HSE predicts that tetragonal lanthanum oxybromide (P4/nmm, #129) has a calculated least direct gap of 5.18 eV. Experimentally, it has an optical gap of 5.35 eV (powder, diffuse reflectance edge).

r2SCAN+rVV10 predicts that Ge3SiAs4Se4 (Pnn2) has a density of 4.69 g/cm³, an energy above competing phases of 11 meV/atom and a cohesive energy of 3.57 eV/atom.

r²SCAN predicts that hexagonal AlMgB4 (P6/mmm, #191) has a share of sunlight that a flat surface absorbs of 40 %, a plasmonic quality −ε1/ε2 at 532 nm of 0.00, a reflectance at 532 nm of 46 % and a transmittance of daylight through a film 10 nm thick of 49 %.

r²SCAN gives SrIn2 (P63/mmc) a share of sunlight that a flat surface absorbs of 40 %, a plasmonic quality −ε1/ε2 at 633 nm of 0.27, a reflectance at 633 nm of 71 %, a transmittance of daylight through a film 10 nm thick of 14 %, a contrast of the reflectance between polarisations at 633 nm of 10 points and a ratio of the second-greatest to the greatest of the three principal plasma energies of 1.